Relaxed structures from a DFT study of AlP (F-43m) with Ge on 6.25% of the P sites (1.5×10²¹ cm⁻³); periodic array of neutral dopants, at the undoped r2SCAN lattice

They can include metastable forms, forms that only their symmetry keeps from distorting, and reference structures, such as a clean host or a free molecule. Many lattices were held, and may come from another functional.

A doped cell (Al16GeP15), relaxed in r2SCAN on the undoped crystal's lattice:
{"group": "I-43m", "cell": {"a": 10.957}, "sites": [["Al", "8c", 0.1281, 0.1281, 0.8719], ["Al", "24g", 0.1241, 0.1241, 0.3746], ["Ge", "2a", 0, 0, 0], ["P", "6b", 0, 0, 0.5], ["P", "24g", 0, 0.2515, 0.7485]]}
